DFT results

## HfZrO4 in C2/m
PET-OMat-S (machine-learned potential) results
volume: 14.4 Å³ per atom

## YCu$_{4}$Al$_{8}$ in I4/mmm, +2% biaxial strain in the (100) plane
SevenNet-l3i5 (machine-learned potential) results
volume: 15.7 Å³ per atom

## Ni$_{2}$Cu$_{5}$ in C2/m, +3.6% biaxial strain in the (001) plane
DFT (PBEsol) results
volume: 11.3 Å³ per atom

## ZrPdSn in F-43m, +1.5% biaxial strain in the (111) plane
DFT (PBE) results
volume: 22.2 Å³ per atom
measured: unstrained ZrPdSn (F-43m): volume = 21.05 Å³/atom (diffraction)

## K$_{2}$NaAlF$_{6}$ in Fm-3m, -1% biaxial strain in the (111) plane
DFT (PBE) results
volume: 14.0 Å³ per atom
measured: unstrained K2NaAlF6 (Fm-3m): volume = 13.36 Å³/atom (diffraction)

## PtNiSi$_{2}$ in Pm
DFT (r2SCAN) results
volume: 13.5 Å³ per atom

## GeSi3O8 in C2, -0.8% uniaxial strain along [010]
DFT (r2SCAN) results
volume: 14.3 Å³ per atom

## Ga2SeS in P63mc, -1% uniaxial strain along [1-100]
PBEsol+D3 results
volume: 22.3 Å³ per atom

## δ′-Ti2N in I41/amd, -1.5% biaxial strain in the (001) plane
DFT (PBE) results
volume: 12.5 Å³ per atom
measured: unstrained Ti2N (I41/amd): volume = 12.58 Å³/atom (diffraction)

## β-Si$_{3}$N$_{4}$
SevenNet-0 (machine-learned potential) results
volume: 10.6 Å³ per atom
measured: volume = 10.39 Å³/atom (150 K, diffraction)

## InAl3O6 in R3
DFT (PBEsol) results
volume: 9.5 Å³ per atom

## TaNbC2 in R-3m
PET-OMat-S (machine-learned potential) results
volume: 11.3 Å³ per atom